Simulation summary

| Compound | Space group | Method | Result | experimental value |
|---|---|---|---|---|
| K2Ag2IrO4 | C2/m | r2SCAN meta-GGA | volume 20 Å³/atom | - |
| rhombohedral YCoNi₂ | R-3m | r2SCAN meta-GGA | net magnetic moment 0.5 μB/atom | - |
| tetragonal Y₃Pt₃BiSb₂ | I-4m2 | DFT (PBE) | formation energy -1.2 eV/atom | - |
| Cs2Hg3Sn2 | I213 | HSE06 hybrid DFT | computed least direct gap 0.34 eV | - |
| monoclinic ordered AgTe₀.₅S₁.₅ | Cc | HSE06 hybrid DFT | computed least direct gap 2.46 eV | - |
| trigonal K₂Ag₃Au₃S₄ | P-3m1 | r2SCAN meta-GGA | net magnetic moment 0.0 μB/atom | - |
| hexagonal LaAuIn | P-62m | r2SCAN meta-GGA | bulk modulus 78 GPa | - |
| orthorhombic Mg₃OsH₆ | Cmc2₁ | r2SCAN meta-GGA | net magnetic moment 0.0 μB/atom | - |
| C6H16NBr | P21 | diffusion Monte Carlo on cohesion (with LDA's fixed nodes) | cohesive energy by diffusion Monte Carlo 4.02 eV per atom | - |
| cubic BaPtSi | P2₁3 | r2SCAN meta-GGA | shear modulus 31 GPa; Young's modulus 83 GPa | - |
| tetragonal Na₂CuAlAs₂ | P-4m2 | HSE06 hybrid DFT | computed band gap 0.9 eV | - |
| tetragonal MgMn₄Te₅ | I-4 | a study of an altermagnet's splitting in HSE06 (with r2SCAN+rVV10's k-mesh correction) | mean altermagnetic splitting in HSE06 0.039 eV | - |
| tetragonal AgInS₂ | I-4m2 | DFT (PBE) | volume 43 Å³/atom | AgInS2 (R-3m): volume = 19.76 Å³/atom (diffraction) |
| cubic NaAg₂FeF₆ | Fm-3m | r2SCAN+U | volume 13 Å³/atom | - |
| BeF2 | Fd-3m | r2SCAN+rVV10 | formation energy -3.5 eV/atom | formation enthalpy = -242 kcal/mol, or -3.5 eV/atom (β-cristobalite type, 298 K) |
| cubic La₃Sb(1 1 1) surface | Pm-3m | r2SCAN meta-GGA | surface energy 0.8 J/m2 | - |